rev-vdW-DF2 gives zincblende cadmium(II) telluride [F$\bar{4}$3m] a computed bandgap of 0.52 eV. Experiment gives it a band gap of 1.4 eV (298 K, direct).
HSE06 with spin-orbit coupling gives rhombohedral CaPbSe$_{2}$ [R$\bar{3}$m] a computed bandgap of 1.51 eV.
hybrid DFT (HSE06) predicts that HfWO5 [C2/c] has a computed bandgap of 4.19 eV.
hybrid DFT (HSE06) predicts that Cu16Fe7InSn8Se32 [I-42m] has a computed bandgap of 0.00 eV.
hybrid DFT (HSE06) gives orthorhombic Sr$_{11}$Cu$_{12}$MgSc$_{12}$Se$_{36}$ [Imm2] a computed bandgap of 1.50 eV.
hybrid DFT (HSE06) gives orthorhombic Er$_{2}$Al [Pnma] (remark: 4f levels left out) a computed bandgap of 0.00 eV.
hybrid DFT (HSE06) gives monoclinic Cs$_{3}$Bi$_{7}$Se$_{12}$ [Cm] a computed bandgap of 1.14 eV.
hybrid DFT (HSE06) gives tellurobismuthite (bismuth(III) telluride) a computed bandgap of 0.66 eV. Measurements on it find a band gap of 0.17 eV (rhombohedral tetradymite).
hybrid DFT (HSE06) gives alpha-bismuth orthoniobate a computed bandgap of 4.34 eV. Experimentally, BiNbO4 (Pnna) has an optical gap of 3.08 eV (at an unstated temperature, by diffuse reflectance, on a polycrystal).
hybrid DFT (HSE06) predicts that rhombohedral BiInS$_{2}$ [R$\bar{3}$m] has a computed bandgap of 0.00 eV.
hybrid DFT (HSE06) predicts that Ba7TiN6 [Pbcn] has a computed bandgap of 2.14 eV.
hybrid DFT (HSE06) gives trigonal Mg$_{4}$Sb$_{2}$O$_{9}$ [P$\bar{3}$c1] a computed bandgap of 4.81 eV.
hybrid DFT (HSE06) gives hexagonal Sr$_{4}$Nb$_{2}$O$_{9}$ [P6$_{3}$/m] a computed bandgap of 5.42 eV.
hybrid DFT (HSE06) predicts that ThTi2O6 [C2/c] has a computed bandgap of 4.91 eV.
hybrid DFT (HSE06) predicts that tetragonal CdPd$_{3}$S$_{4}$ [P4$_{2}$/m] has a computed bandgap of 0.43 eV.
hybrid DFT (HSE06) predicts that Mg4TeSe2S [P-4m2] has a computed bandgap of 2.82 eV.
hybrid DFT (HSE06) predicts that CsAuSnSe3 [C2/m] has a computed bandgap of 1.88 eV.
hybrid DFT (HSE06) gives Mg4HgS5 [Cmc21] a computed bandgap of 3.33 eV.
hybrid DFT (HSE06) gives BaAs2O6 [C2/c] a computed bandgap of 5.02 eV.
GW (G₀W₀@r2SCAN) predicts that tetragonal MgBeSn$_{2}$As$_{4}$ [I$\bar{4}$] (start: r²SCAN) has a computed bandgap of 1.41 eV.
DD-RSH-CAM with spin-orbit coupling predicts that BeSnP2 [I-42d] has a computed bandgap of 1.67 eV.
DD-r2SCANH with spin-orbit coupling predicts that monoclinic Na$_{5}$AgGe$_{2}$S$_{7}$ [C2/c] has a computed bandgap of 3.80 eV.
DFT (r2SCAN) predicts that rhombohedral DyZrN$_{2}$ [R$\bar{3}$m] (remark: 4f levels left out) has a computed bandgap of 0.00 eV.
hybrid DFT (HSE06) predicts that tetragonal ZnIn$_{2}$SiAs$_{4}$ [I$\bar{4}$2m] has a computed bandgap of 1.17 eV.